DFT results

| formula | symmetry | case | observed | functional | remark | result |
|---|---|---|---|---|---|---|
| Mg2SnGeO6 | R3 | -1% biaxial strain in the (11-20) plane | - | rigid-ion Morse (force field) | - | volume 10.3 Å³ per atom |
| SnGe2SeTe2 | P3m1 | - | - | LDA | doubtful: it includes the strain energy of another functional's geometry | energy of formation -0.21 eV per atom |
| fluorite-type PtSn2 | - | - | - | GGA-PBEsol | - | energy of formation -0.40 eV per atom |
| YScAlN3 | Imm2 | +2.4% uniaxial strain along [001] | - | r²SCAN | - | longest distance from Y to its first shell of neighbours 2.417 Å; mean transverse strain -0.506 % |
| ZrVO4 | Pmc2_1 | spins ferromagnetic | - | r²SCAN | - | volume 17.9 Å³ per atom |
| thallium chloride | Fm-3m | - | TlCl (cubic, Pm-3m): band gap 3.2 eV | HSE06@PBE | - | calculated band gap 3.30 eV |
| platinum disulfide | P-3m1 | +1% uniaxial strain along [1-100] | unstrained PtS2 (Cd(OH)2 type, P-3m1): a = 3.543, c = 5.039 Å (293 K, X-ray powder diffraction); unstrained PtS2 (hexagonal, P-3m1): density 7.66 g/cm³ (powder) | PBE+D3(BJ) | - | lattice constant a 3.603 Å; lattice constant c 4.650 Å; density 8.287 g/cm³; mean distance to the nearest neighbour 2.393 Å; shortest distance from Pt to its first shell of neighbours 2.393 Å; longest distance from Pt to its first shell of neighbours 2.400 Å |
| AgCu2AuSn2 | I4mm | - | - | LAK | doubtful: it includes the strain energy of another functional's geometry | energy of formation 0.15 eV per atom |
| α-manganese sulfate | - | spins ferromagnetic | MnSO4 (orthorhombic, Cmcm): ordered moment 4.8 μB (for Mn, 4.2 K) | HSEsol | - | largest spin moment on one atom 4.616 μB |
| β-GaAlO3 | - | +2.25% shear strain between [001] and [010] | - | LDA | - | mean distance to the nearest neighbour 1.832 Å; shortest distance from Al to its first shell of neighbours 1.841 Å; longest distance from Al to its first shell of neighbours 2.006 Å |
| GeSiCSn | Pmm2 | at 4 GPa | - | r²SCAN | - | density of states within about 0.2 eV of the Fermi level 0.234 states/eV per atom; mean Fermi velocity 9.090 10⁵ m/s |
| GeSi5 | P3m1 | at 3 GPa | - | GFN1-xTB (tight binding) | - | volume 21.6 Å³ per atom |
| Al3BN4 | P-43m | +2.4% biaxial strain in the (001) plane | - | GGA-PBEsol | - | static permittivity 10.3 |
| PtPd2 | Cmcm | - | - | WC | doubtful | density of states within about 0.4 eV of the Fermi level 1.535 states/eV per atom |
| Ge3Si3N8 | R3 | -2.4% uniaxial strain along [0001] | - | GGA-PBEsol | - | uniaxial stress, positive in tension -10.45 GPa |
| Co7Rh | Amm2 | - | - | SCAN | - | density of states within about 0.2 eV of the Fermi level 0.790 states/eV per atom; spin polarisation near the Fermi level -62.86 %; largest spin moment on one atom 1.846 μB |
| PdNi3Ge2Si2 | Pm | - | - | MACE-MPA-0 (machine-learned potential) | - | volume 13.5 Å³ per atom |
| Sc2Se2Te | - | free-standing 2D crystal, +2.4% biaxial strain in its plane | - | PBE+SOC | - | electron affinity 4.52 eV |
| WMoS4 | P-6m2 | - | - | LDA | doubtful: it includes the strain energy of another functional's geometry | energy of formation -1.07 eV per atom |
| BCT-zinc oxide | - | +3% biaxial strain in the (001) plane | unstrained ZnO (hexagonal, P63mc): band gap 3.35 eV | r²SCAN | - | calculated band gap 1.07 eV |
| NbZrN2 | P-6m2 | - | - | GGA-PBE | doubtful | mean Fermi velocity 4.155 10⁵ m/s |
| B1 titanium carbide | - | at 9 GPa | - | GGA-PBE | without LO-TO splitting | top optical phonon 547 cm⁻¹ |
| AuGaAl | F-43m | - | - | GGA-PBE | - | volume 19.0 Å³ per atom |
| B2 NbRu | Pm-3m | - | volume 16.14 Å³/atom (diffraction) | GGA-PBEsol | - | volume 15.4 Å³ per atom |
| gallium arsenide | - | -1% biaxial strain in the (110) plane | unstrained GaAs (F-43m): volume 22.59 Å³/atom (diffraction) | PBE+D3 | - | volume 23.5 Å³ per atom |
| MoAg | Cmmm | +2.4% uniaxial strain along [100], other dimensions held | - | MACE-MPA-0 (machine-learned potential) | - | energy relative to the unstrained cell 7.232 meV/atom; uniaxial stress, positive in tension 5.686 GPa |
| AgNiAsCl | R3m | - | - | GGA-PBE | - | density of states within about 0.2 eV of the Fermi level 0.630 states/eV per atom; mean Fermi velocity 3.187 10⁵ m/s |
| V2MoRu3Si3 | Amm2 | - | - | PET-OMAD-S (machine-learned potential) | - | volume 13.4 Å³ per atom |
| HfMoS5 | Pmn2_1 | - | - | GGA-PBE | - | density of states within about 0.4 eV of the Fermi level 0.429 states/eV per atom |
| K2AuAs | Cmcm | +2% biaxial strain in the (001) plane | - | GLLB-SC | - | mean electron mass 0.36 electron masses |
| LaH2F | P6/mmm | +1.6% uniaxial strain along [11-20] | - | SevenNet-0 (machine-learned potential) | - | volume 17.8 Å³ per atom |
| Fe2P-type dinickel phosphide | - | - | a = 5.864, c = 3.385 Å (Fe2P type, 915 degrees noted beside entry), density 7.331 g/cm³ (x-ray) | GGA-PBE | - | lattice constant a 5.881 Å; lattice constant c 3.364 Å; density 7.335 g/cm³; mean distance to the nearest neighbour 2.261 Å; shortest distance from Ni to its first shell of neighbours 2.208 Å; longest distance from Ni to its first shell of neighbours 2.660 Å |